Computed values

Crystal	Space group	Case	Method	Remark	Result	experiment
delafossite copper gallium oxide	R$\bar{3}$m, No. 166	point defect Pd$_\text{Cu}$, with 25% palladium	PBE0	doubtful	calculated widest band gap in the vicinity of the Fermi level 1.543 eV	undoped CuGaO2 (R-3m): band gap 2.55 eV (powder, optical absorption)
SrB$_{2}$PtO$_{6}$	R$\bar{3}$, No. 148	point defect In$_\text{B}$, on 1 of 8 sublattice sites	WC	-	calculated widest band gap in the vicinity of the Fermi level 1.916 eV; calculated highest occupied to lowest unoccupied eigenvalue gap 1.916 eV	-
orthorhombic GeS	Pnma	W substituting for Ge, 1 in 16	optPBE-vdW	doubtful: the moment doesn't fit the electron count, so bands are partly filled on this k-mesh	calculated widest band gap in the vicinity of the Fermi level 0.299 eV; calculated highest occupied to lowest unoccupied eigenvalue gap 0.000 eV	undoped GeS (B16, Pnma): band gap 1.77 eV
BaSi2-type strontium digermanide	-	neutral point defect Vac$_\text{Sr}$ (11-fold site), 24-atom supercell	HSE06 hybrid DFT	-	calculated widest band gap in the vicinity of the Fermi level 0.427 eV; calculated highest occupied to lowest unoccupied eigenvalue gap 0.427 eV	-
scheelite calcium tungstate	-	point defect Sn$_\text{Ca}$, with 12.5% tin	HSE06 hybrid DFT	-	calculated widest band gap in the vicinity of the Fermi level 4.171 eV; calculated highest occupied to lowest unoccupied eigenvalue gap 4.171 eV	-
CdHgZnS3	Pmm2	neutral Zn-on-S antisite (next to 1 Cd, 2 Hg and 1 Zn), 24-atom cell	HSE06 hybrid DFT	-	calculated widest band gap in the vicinity of the Fermi level 0.937 eV	-
Al5As3Sb2	Cm	Sn substituting for Sb, 1 in 6	HSE06 hybrid DFT	doubtful: a missing or small moment may come from starting with too little spin, or none	calculated widest band gap in the vicinity of the Fermi level 0.649 eV; total magnetic moment per cell 0.000 μ_B; largest on-site spin moment 0.000 μ_B	-
thallium cobalt trichloride	P6$_{3}$/mmc, No. 194	neutral point defect Tl$_\text{Co}$, 30-atom supercell	HISS	doubtful	calculated widest band gap in the vicinity of the Fermi level 3.157 eV	-
Ga$_{4}$InP$_{5}$	R3m, No. 160	-	HSE06 hybrid DFT	-	calculated widest band gap in the vicinity of the Fermi level 2.011 eV; calculated highest occupied to lowest unoccupied eigenvalue gap 2.011 eV	-
AlNaSe$_{2}$	C2/c, No. 15	point defect I$_\text{Se}$, on 1 of 16 sublattice sites	HSE06 hybrid DFT	-	calculated widest band gap in the vicinity of the Fermi level 2.399 eV; calculated highest occupied to lowest unoccupied eigenvalue gap 0.710 eV; total magnetic moment per cell 1 μ_B; largest on-site spin moment 0.215 μ_B	-
orthorhombic potassium niobate	-	point defect H$_\text{O}$ (6-fold site), on 1 of 18 sublattice sites	HSE06 hybrid DFT	-	calculated widest band gap in the vicinity of the Fermi level 2.868 eV; calculated highest occupied to lowest unoccupied eigenvalue gap 0.000 eV	-
calcium titanate-type magnesium aluminate	-	point defect P$_\text{Mg}$, with 25% phosphorus	DFT-LDA	doubtful	calculated widest band gap in the vicinity of the Fermi level 2.481 eV	-
Ge$_{4}$Si	Cm, No. 8	point defect P$_\text{Si}$ (site 2 of 2), on 1 of 6 sublattice sites	DFT (PBEsol)	-	calculated widest band gap in the vicinity of the Fermi level 0.213 eV; calculated highest occupied to lowest unoccupied eigenvalue gap 0.000 eV	undoped Ge0.8Si0.2 (alloy, Fd-3m): band gap 0.86 eV (single crystal)
AgH$_{3}$NBr	P2$_{1}$/m, No. 11	point defect P$_\text{N}$, on 1 of 12 sublattice sites	HSEsol	-	calculated widest band gap in the vicinity of the Fermi level 3.403 eV; calculated highest occupied to lowest unoccupied eigenvalue gap 3.403 eV	-
GaInS$_{2}$	P6$_{3}$mc, No. 186	neutral point defect Ga$_\text{In}$, 32-atom supercell	DFT-LDA	-	calculated widest band gap in the vicinity of the Fermi level 0.839 eV; calculated highest occupied to lowest unoccupied eigenvalue gap 0.839 eV	-
2H-copper aluminum oxide	P6$_{3}$/mmc, No. 194	point defect Ag$_\text{Cu}$, on 1 of 8 sublattice sites	SOGGA11-X	-	calculated widest band gap in the vicinity of the Fermi level 5.700 eV; calculated highest occupied to lowest unoccupied eigenvalue gap 5.700 eV	-